Simulation summary

Q: What does HSE06 give for Ta₂ScLaO₈ (Cm)?
A: The calculated min. direct gap is 5.309 eV.

Task: estimate the revPBE result for alpha-VNaO₃ (C2/c) (biaxial ε∥ = -1%, (001) plane).
Answer: calculated min. direct gap 3.226 eV
As measured, unstrained VNaO3 (C2/c) has a band gap of 3.1 eV (powder, 295 K, diffuse reflectance).